Calculated properties

Boltzmann equation in r2SCAN run on Ca5O24Pb3Zr8 (No. 26), temperature: 300 finished: average frequency-normalised phonon broadening at 300 K at the r2SCAN level = 5.6 %, relative coherence contribution to the lattice thermal conductivity at 300 K (r2SCAN) = 68 %
r2SCAN run on N2ScZr (No. 131) finished: line resistivity at 8 nm linewidth and 300 K (square cross-section, r2SCAN with any spin-orbit coupling correction) = 20.6 μΩ-cm, electron Drude lifetime τ_D at T = 300 K from r2SCAN, with spin–orbit correction if any = 10.2 fs, Ziman resistivity ρ_e-ph at T = 77 K (r²SCAN plus SOC correction, if any) = 0.62 μΩ-cm, Drude plasma frequency from r2SCAN, SOC-corrected where applicable = 6.29 eV, temperature coefficient of the phonon-limited resistivity at 300 K = 0.485 % per K, resistivity anisotropy ρ_max/ρ_min (r2SCAN, with any spin-orbit correction) = 1.22
r2SCAN+rVV10 run on Bi3LuSr3 (No. 198) finished: magnetization M = 0.0 μB/atom
HSE06 run on Ir2P10Pt3 (No. 14) finished: calculated electronic band gap = 1.2 eV
r2SCAN+U run on CdCu2O4 (No. 141) finished: volume = 12 Å³/atom
r2SCANh run on BiInO3 (Pbam), no spin finished: volume = 14 Å³/atom [experimental value: BiInO3 (Pna21): volume = 13.99 Å³/atom (diffraction)]
r2SCAN+rVV10 run on SiTe2 (I-42d), (101) surface finished: ionization energy = 5.4 eV
HSEsol run on Ag3Sn3Ge2Sb6 (I-43m) finished: formation enthalpy = 0.1 eV atom⁻¹
r2SCAN run on CaMgPtO4 (Pnma) finished: formation enthalpy = -2.1 eV atom⁻¹
r2SCANh run on LuSb3O6 (R-3) finished: magnetization M = 0.0 μB/atom
r2SCAN run on Co2Fe7(10-16) surface (No. 164) finished: electron work function = 4.2 eV
r2SCAN run on 4H-Ge (P63/mmc), (10-10) surface finished: electron work function = 4.7 eV [experimental value: Ge (Fd-3m): work function = 4.83 eV (contact potential difference)]